Calculated properties

crystal; space group; case; lab value; theory; remark; result
monoclinic Ni4SiPd3; #6; spin polarization neglected; -; DFT-r2SCAN; -; D(E) averaged from about 0.2 eV below to about 0.2 eV above EF 1.207 states/eV per atom
MgSnF4; Pmn21; -; -; DFT (LDA); doubtful; hole conductivity effective mass (directional harmonic mean) 2.574 mₑ
rhombohedral ordered TiTa0.5Nb0.5N2; #160; biaxially strained by -1.6% in the (0001) plane; -; DFT-r2SCAN; -; "D(E) averaged from about 0.2 eV below to about 0.2 eV above EF 0.424 states/eV per atom; energy relative to the unstrained structure 7.506 meV atom⁻¹; mean in-plane stress (negative in compression) -7.342 GPa"
tetragonal VMoO5; #85; biaxially strained by -2.4% in the (001) plane; unstrained VMoO5 (P4/n): ordered moment = 0.41 μB (for V, 2 K, neutron powder diffraction); rev-vdW-DF2; -; "D(E) averaged from about 0.4 eV below to about 0.4 eV above EF 0.169 states/eV per atom; spin polarisation in the vicinity of the Fermi level 33.01 %; maximum site-projected spin moment 0.758 Bohr magnetons; energy relative to the unstrained structure 4.442 meV atom⁻¹; mean in-plane stress (negative in compression) -1.966 GPa"